DFT results

Calculations on HfTe in P-6m2 with LDA yield a density of states N(E) averaged over approximately E_F ± 0.2 eV of 0.122 states/eV per atom.

With PBEsol, we obtain for AgAu6In5 in P3m1 an average volume per atom of 20 Å³ per atom.

Calculations on lithium hydroxide in P4/nmm, No. 129 (+1.5% uniaxial deformation along [100]) with HSE06@PBE yield a calculated band gap of 6.1 eV.

Calculations on Na4Ag4SeSTe2 in I4mm, No. 107 ((001) plane strained biaxially by +3.6%) with r2SCAN yield a calculated band gap of 0.7 eV.

Calculations on the Ta-Ti-Co compound TaTiCo6 in P-6m2, No. 187 with TPSS yield a density of states N(E) averaged over approximately E_F ± 0.2 eV of 1.027 states/eV per atom.

With PBEsol, we obtain for GeSiN2O in P21 (+2% uniaxial strain along [010], other dimensions held) a strain energy E_s of 3.899 meV/atom and a longitudinal stress in uniaxial tension (+) or compression (−) of 5.274 GPa.

With MACE-MPA-0 (machine-learned potential), we obtain for Cr3FeO6 (chromium iron oxide) in R3, No. 146 ((0001) plane strained biaxially by -1%) an average volume per atom of 10 Å³ per atom.

Calculations on Cs4ZrSnI12 in R-3m (+2.25% biaxial strain in the (11-20) plane) with PBE yield a calculated direct band gap of 0.631 eV.

Calculations on Li2V2O3Te3 in R3, No. 146 (at the lattice parameters of Li2Nb2O3Te3) with PBEsol yield a calculated band gap of 0.0 eV.

With vdW-DF-C09, we obtain for GaBN2 in P-6m2, No. 187 a calculated band gap of 1.3 eV.

With BLYP, we obtain for B2 ruthenium aluminide a C44 of 100.4 GPa.

With PBEsol, we obtain for NbWTe4 (niobium tungsten telluride) in P-6m2, No. 187 ((0001) plane strained biaxially by -1%) a density of states N(E) averaged over approximately E_F ± 0.2 eV of 0.620 states/eV per atom.

Calculations on In4Se3S in Pm-3m, No. 221 (ε = +3% along [111], all other strain components zero) with r2SCAN (remark: without LO-TO splitting) yield a highest Γ-point phonon frequency of 142 cm^-1.

Experimentally, GeSe (Pnma) has a bulk modulus of 37.9 GPa. Calculations on rhombohedral GeSe in R3m with LDA yield a bulk elastic modulus of 55 GPa.

Calculations on ScGa2AlO6 (scandium gallium aluminum oxide) in Cm, No. 8 with MACE-MPA-0+D3(BJ) (machine-learned potential) (remark: without LO-TO splitting) yield a highest Γ-point phonon frequency of 737 cm^-1.

Measurements on Si (diamond, Fd-3m) find a smallest direct gap of 3.4 eV (approximate). With SCC-DFTB (tight binding), we obtain for hexagonal diamond Si in P63/mmc a calculated direct band gap of 1.256 eV.

With LAK, we obtain for MoSb (molybdenum antimonide) in P-6m2, No. 187 a density of states N(E) averaged over approximately E_F ± 0.2 eV of 0.402 states/eV per atom, a Fermi-surface average of v_F of 5.979 10⁵ m/s, a ħω_p (directional average) of 4.367 eV, a basal-plane Drude plasma energy ħω_p of 4.197 eV, a Drude plasma energy ħω_p along the c axis of 4.689 eV and an orientation-averaged ρλ product of 15.54 10⁻¹⁶ Ω m².

Calculations on a sheet of W3S4Se2 with r2SCAN (remark: doubtful) yield an E_vac − E_CBM of 4.1 eV.

With r2SCAN+D3(BJ)-ATM, we obtain for magnesium telluride in Fm-3m, No. 225 (initially in the B1 phase) a modulus of rigidity (Hill average) of 35.67 GPa, an E_Hill of 87.09 GPa, a C11 of 101.1 GPa, a C12 of 27.45 GPa and a C44 of 34.91 GPa.

Calculations on titanium arsenide in Fm-3m, No. 225 with LDA yield a bulk elastic modulus of 137 GPa.

Calculations on SnSi11 in Cm with MACE-MPA-0 (machine-learned potential) yield an average volume per atom of 22 Å³ per atom.

Calculations on fcc copper with PBE yield a density of states N(E) averaged over approximately E_F ± 0.2 eV of 0.294 states/eV per atom and a Fermi-surface average of v_F of 11.05 10⁵ m/s.

Measurements on BiI (C2/m) find an electron mass of 0.15 m_e (2.6e+18 carriers per cm³, in the basal plane, Shubnikov-de Haas cyclotron mass). Calculations on β-bismuth monoiodide in C2/m, No. 12 (ε = +1.5% along [100], all other strain components zero) with PBE+D3(BJ) yield an electron effective mass m* of 0.16 m_e.

Calculations on Ga2AlP2Sb in P3m1, No. 156 with SevenNet-0 (machine-learned potential) yield an average volume per atom of 23 Å³ per atom.

Calculations on TaSbO5 in I4mm, No. 107 (at 3 GPa) with PBE yield a ΔV/V of -2.492 %.

With LDA, we obtain for TiPtS2Se2 in P-3m1, No. 164 (remark: doubtful: it includes the strain energy of another functional's geometry) an enthalpy of formation of -0.9 eV per atom.

With r2SCAN, we obtain for Pb2AlTaO6 (lead aluminum tantalum oxide) in P4/mmm, No. 123 a bulk elastic modulus of 199 GPa.

In the lab, Ni (Fm-3m) shows a saturation moment per atom of 0.6 μB (bulk). With PBE, we obtain for fcc nickel a magnetization M of 0.6 μB per atom.

With PBEsol, we obtain for Cr3Si-type Nb3Sb (remark: doubtful) a density of states N(E) averaged over approximately E_F ± 0.2 eV of 0.484 states/eV per atom.

Calculations on Pt2PdTiSi4 (platinum palladium titanium silicide) in Pm, No. 6 (at the lattice parameters of Pt2PdNiSi4) with PBE yield an average nearest-neighbor distance ⟨d_NN⟩ of 2.435 Å and an average distance from the Ti site to its 10 nearest neighbors of 2.641 Å.

With MEAM (force field), we obtain for Mn2FeCo in P4/mmm a C44 of 97.06 GPa and a Poisson's ratio ν_H in the Hill approximation of 0.355.

Calculations on L10-ordered MnGa (antiferromagnetic order between adjacent (001) planes) with PBEsol yield a density of states N(E) averaged over approximately E_F ± 0.4 eV of 0.624 states/eV per atom, a largest local spin magnetic moment μ_spin of 2.386 Bohr magnetons and an energy difference ΔE with respect to the ferromagnetically initialised state of 41.15 meV per Mn atom.